PBE+D3(BJ) predicts that rhombohedral GaS in R-3m (uniaxial strain ε = -1% along [1-100]) has a lowest optical phonon at the zone centre (negative if imaginary) of 70.02 cm⁻¹.
DFT (PBEsol) predicts that trigonal InAl5N5Sb in P3m1 (biaxial ε_∥ = -1%, (0001) plane) has a density of states within about 0.4 eV of the Fermi level of 0.133 states/eV per atom, an energy relative to the unstrained cell of 2.760 meV/atom and a mean in-plane stress, positive in tension of -3.131 GPa.
DFT (PBEsol) predicts that Ti2CoCu in P4/mmm (+2% uniaxial strain along [100]) has a lattice constant c of 2.892 Å, a density of 6.792 g/cm³, a mean distance to the nearest neighbour of 2.573 Å, a shortest distance from Ti to its first shell of neighbours of 2.573 Å, a longest distance from Ti to its first shell of neighbours of 2.605 Å and a mean transverse strain of -0.737 %.
DFT (PBEsol) gives rhombohedral Mg2TiSnO6 in R3 (biaxial ε_∥ = -1.2%, (10-10) plane) a calculated band gap of 3.1 eV.
PBEsol+U predicts that monoclinic MnZn5O6 in Cm (remark: not the ground state) has a largest spin moment on one atom of 4.570 μB.
DFT (PBE) predicts that TmNiSn in Pnma has a lattice constant a of 7.029 Å, a lattice constant b of 4.425 Å and a lattice constant c of 7.648 Å. When it is measured, a = 7, b = 4.414, c = 7.621 Å (X-ray powder diffraction, on the paper's own axes).
DFT (PBE) predicts that rock-salt NaBr in Fm-3m ((001) in-plane biaxial strain of +2.4%, no out-of-plane cell relaxation) has a lowest optical phonon at the zone centre (negative if imaginary) of 101.9 cm⁻¹, a mean electronic relative permittivity of 2.783, a long-wavelength refractive index (mean over directions) of 1.668 and a birefringence (extraordinary less ordinary index) of 0.000. In the lab, unstrained NaBr (Fm-3m) shows an electronic permittivity of 2.59 and a refractive index of 1.64 (single crystal, at 589.3 nm).
DFT (PBEsol) gives tetragonal PtS a lattice constant a of 3.473 Å, a lattice constant c of 6.069 Å, a density of 10.30 g/cm³, a mean distance to the nearest neighbour of 2.306 Å, a shortest distance from Pt to its first shell of neighbours of 2.306 Å and a longest distance from Pt to its first shell of neighbours of 2.306 Å. In experiments on it, a = 3.47, c = 6.11 Å (cooperite, tetragonal) and the density is 10.1 g/cm³.
DFT (PBEsol) gives chalcopyrite CuGaSe2 in I-42d (remark: without LO-TO splitting) a highest zone-center phonon of 244 cm⁻¹. Measurements on it find a highest zone-centre phonon of 257 cm⁻¹ (polarised infrared reflectivity).
PET-MAD-S 1.6 (machine-learned potential) gives monoclinic BaMgF2I2 in Cm a lowest optical phonon at the zone centre (negative if imaginary) of 34.95 cm⁻¹.
DFT (PBEsol) predicts that Ca3CdO4 in Cmmm (-1.5% uniaxial strain along [100]) has an energy relative to the unstrained cell of 1.774 meV/atom and a uniaxial stress, positive in tension of -2.664 GPa.
DFT (PBEsol) predicts that trigonal InAl2N3 in P3m1 (biaxial ε_∥ = -4.5%, (0001) plane) (remark: doubtful) has a mean electronic relative permittivity of 5.911.